HSE06+D3(BJ) run on S5Se5Ti4Zr (space group P3m1) finished: calculated band gap = 0.00 eV
GW (G0W0@HSE06) run on chalcopyrite silver gallium ditelluride, -2.25% [110] uniaxial strain, lateral dimensions fixed finished: calculated band gap = 1.51 eV; vs experiment: unstrained AgGaTe2 (chalcopyrite, I-42d): band gap 1.32 eV (direct)
r²SCAN run on Ti2AlC (titanium aluminum carbide) (space group R-3m), ε_biax = -1.5% in the (11-20) plane finished: calculated band gap = 0.00 eV; vs experiment: unstrained Ti2AlC (MAX phase, P63/mmc): band gap 0 eV (a metal, no gap)
r2SCAN+SOC run on Be2Cd2SeTe3 (space group Amm2) finished: calculated band gap = 1.32 eV
DFT-LDA run on Pb2SSe3Sn2 (space group Pmm2) finished: calculated band gap = 0.00 eV
HSE12s run on Ta-Co-In compound TaCo2In (space group Fm-3m) finished: calculated band gap = 0.00 eV
PBE0 run on AlCsH6LiRb (space group P3m1) finished: calculated band gap = 4.33 eV
HSE run on Mo-Ni-Cu compound MoNiCu2 (space group P4mm) finished: calculated band gap = 0.00 eV
HSE run on InK2LiSeTe (space group I2_12_12_1) finished: calculated band gap = 0.65 eV
r²SCAN run on AsGeLa2Pd2 (space group P-6m2), pressure: 2 GPa finished: calculated band gap = 0.00 eV
PBEsol0 run on lithium indate (LiInO2) (space group R-3m) finished: calculated band gap = 4.57 eV; vs experiment: LiInO2 (tetragonal, I41/amd): band gap 4.0 eV (powder, UV-vis diffuse reflectance)
r2SCANh run on Ca2LaNbO6 (calcium lanthanum niobium oxide) (space group R3), +2% (0001) biaxial strain, out-of-plane dimension fixed finished: calculated band gap = 5.04 eV